cubic Ni4CoFe4S8 (F-43m, No. 216) by DFT-PBE => bulk modulus B 125 GPa
tetragonal LaU2Se4 (I-42d, No. 122) by DFT-PBE => magnetic moment per atom 0.99 μ_B/atom
triclinic BeNiF5 (P1, No. 1) by r2SCAN+U => theoretical density 3.79 g/cm³, formation energy with respect to competing phases 50 meV atom⁻¹
monoclinic CaGe2F6 (C2/c, No. 15) by DFT-PBE => theoretical density 2.38 g/cm³, formation energy with respect to competing phases 3 meV atom⁻¹, E_coh per atom 4.54 eV per atom
cubic Cr2OsN4 (Fd-3m, No. 227) by DFT-r2SCAN => magnetic moment per atom 0.00 μ_B/atom
KRuO3 (Cmcm) by DFT-r2SCAN => E_f -1.33 eV per atom
defect chalcopyrite cadmium gallium telluride by DFT-r2SCAN => average volume per atom 32.8 Å^3/atom [experiment: volume = 31.32 Å³/atom (diffraction)]
AgCdF5 (P-1) by DFT-r2SCAN => magnetic moment per atom 0.00 μ_B/atom
tetragonal MnCoSb (P42/mmc, No. 131) by DFT-r2SCAN => theoretical density 7.73 g/cm³, formation energy with respect to competing phases 106 meV atom⁻¹, E_coh per atom 3.58 eV per atom, electronic density of states at the Fermi level N(EF) 0.50 per eV per atom
orthorhombic B3PO3 (Amm2, No. 38) by AFQMC on cohesion (with the RPA's size correction) => E_coh (AFQMC) 5.98 eV per atom, relative correlation contribution to the cohesive energy 29 %
NaBeP (P4/nmm) by DFT-PBE => E_f -0.46 eV per atom
tetragonal Na2InGaTe4 (I-42m, No. 121) by HSEsol => average volume per atom 29.1 Å^3/atom